Simulation summary

tetragonal Ce1 Ge2 Rh2 in No. 139, (100) face, film thickness 4.1 Å / LDA+SOC (remark: doubtful) / maximum atom-resolved spin moment: 0.224 μ_B
rhombohedral As2 Ba1 Ni2 O8 in No. 148 / r2SCAN / maximum atom-resolved spin moment: 1.689 μ_B [lab value: ordered moment = 2 μB (for Ni, 4.2 K, neutron diffraction)]
Cs2MoCl4Br2 in I4/mmm / r²SCAN+D3(BJ)-ATM / maximum atom-resolved spin moment: 1.500 μ_B
NbCo6Al5 in Cmmm, (010) surface, 6.1 Å film / vdW-DF2 (remark: doubtful) / maximum atom-resolved spin moment: 0.212 μ_B
orthorhombic aluminum tetraoxycarbide in No. 36, niobium atom occupying an aluminum lattice site (Nb_Al) (site 3 of 3), x_Nb = 12.5% / HISS (remark: doubtful: differences from other cells or methods may come from unequal k-meshes, smearings or other settings) / maximum atom-resolved spin moment: 0.943 μ_B
monoclinic Co1 Fe3 Ni6 Pd2 in No. 6, neutral cobalt-on-palladium antisite (Co_Pd) (next to 4 Fe, 6 Ni and 2 Pd), 24-atom supercell / HSEsol / maximum atom-resolved spin moment: 3.506 μ_B
monoclinic Br2 Cl1 H1 K4 in No. 10, selenium atom occupying a chlorine lattice site (Se_Cl), substitution level 1/4 / HISS (remark: doubtful: differences from other cells or methods may come from unequal k-meshes, smearings or other settings) / maximum atom-resolved spin moment: 0.811 μ_B
trigonal Mo1 Nb1 Se1 Te3 in No. 156 / HSE12 (remark: doubtful: the run may have ended in a false, metastable or unconverged electronic or spin state) / maximum atom-resolved spin moment: 0.632 μ_B
monoclinic Mo1 O6 Zr2 in No. 12 / vdW-DF-C09 / maximum atom-resolved spin moment: 1.557 μ_B
monoclinic O5 V1 Y2 in No. 15 / mTASK / maximum atom-resolved spin moment: 1.031 μ_B
Cs2InCrI6 in Fm-3m, (110) surface, 8.3 Å film / HSE06 (remark: not the ground state) / maximum atom-resolved spin moment: 3.312 μ_B
monoclinic Cu2 Ge3 O8 in No. 12, (110) face, film thickness 9.7 Å / PBEsol+U (remark: not the ground state) / maximum atom-resolved spin moment: 0.684 μ_B